Calculated properties

molybdenum (Mo)
functional: GGA-PBE
DOS near EF (about ±0.2 eV): 0.615 states/eV per atom
Fermi velocity averaged over the Fermi surface: 8.055 10⁵ m/s
Drude plasma energy ħω_p averaged over directions: 8.820 eV
directionally averaged resistivity–mean free path product: 5.872 10⁻¹⁶ Ω m²
measured: plasma energy = 7.2 eV (295 K, Drude fit); Mo (Im-3m): product of resistivity and mean free path = 7.7 10⁻¹⁶ Ω m² (film, 295 K, by Fuchs' model, Fuchs-Sondheimer fit of resistivity against thickness)

ThCr2Si2-type SrPd2Sb2 (I4/mmm)
functional: revTPSS
DOS near EF (about ±0.2 eV): 0.368 states/eV per atom

S2Se2TaW, two-dimensional (2D) nanosheet, +1% equibiaxial in-plane strain
functional: GGA-PBEsol
DOS near EF (about ±0.2 eV): 0.463 states/eV per atom
E(ε) − E(0): 2.712 meV per atom
mean in-plane stress (σxx + σyy)/2 (negative in compression): 1.506 N/m

TiV2NbSi4 (Pmm2)
functional: r²SCAN
DOS near EF (about ±0.2 eV): 0.498 states/eV per atom

NbO4Ti (P-4m2, tetragonal), 5 GPa
functional: GGA-PBE
DOS near EF (about ±0.2 eV): 0.684 states/eV per atom
degree of spin polarisation around EF: 89.37 %
max. atomic spin moment ms: 0.478 μ_B

bcc titanium
functional: SCAN
DOS near EF (about ±0.2 eV): 2.207 states/eV per atom
Fermi velocity averaged over the Fermi surface: 3.049 10⁵ m/s
energy relative to the P6/mmm phase: 149.2 meV per atom

PbTe2Zn (R-3m, rhombohedral)
functional: AM05
DOS near EF (about ±0.2 eV): 0.151 states/eV per atom
Fermi velocity averaged over the Fermi surface: 5.785 10⁵ m/s

Ba2LiOsO6 (Fm-3m), +1.5% biaxial strain in the (111) plane, other dimensions held
functional: GGA-PBE
DOS near EF (about ±0.2 eV): 0.494 states/eV per atom
degree of spin polarisation around EF: 41.04 %
max. atomic spin moment ms: 0.380 μ_B
E(ε) − E(0): 3.318 meV per atom
mean in-plane stress σ∥ (positive = tensile): 2.835 GPa

AlB2-type lutetium diboride (P6/mmm, hexagonal)
functional: rSCAN
DOS near EF (about ±0.2 eV): 0.262 states/eV per atom
Fermi velocity averaged over the Fermi surface: 7.254 10⁵ m/s

Co2ZrSi2 (I4/mmm)
functional: GGA-PBEsol
DOS near EF (about ±0.2 eV): 0.507 states/eV per atom

Mn2NiS2Se (P3m1, trigonal)
functional: GGA-PBE
remark: doubtful
DOS near EF (about ±0.2 eV): 0.511 states/eV per atom
degree of spin polarisation around EF: 26.08 %
max. atomic spin moment ms: 3.871 μ_B

CuMgO2 (P-6m2, hexagonal)
functional: PBE+D3(BJ)
DOS near EF (about ±0.2 eV): 0.462 states/eV per atom
Fermi velocity averaged over the Fermi surface: 2.877 10⁵ m/s

hexagonal GePd2, (10-10) biaxial strain, ε = +4.5%
functional: WC
DOS near EF (about ±0.2 eV): 0.242 states/eV per atom

MoZrTaS6, sheet, on the lattice of MoZrTaSe6
functional: GGA-PBEsol
DOS near EF (about ±0.2 eV): 0.616 states/eV per atom
max. atomic spin moment ms: 0.698 μ_B

AsP2 (P21/m), on the lattice of SbP2
functional: PBE+D3(BJ)
DOS near EF (about ±0.2 eV): 0.306 states/eV per atom

B4CoMn (Pmm2, orthorhombic), (001) biaxial strain, ε = -1.2%
functional: GGA-PBE
DOS near EF (about ±0.2 eV): 0.265 states/eV per atom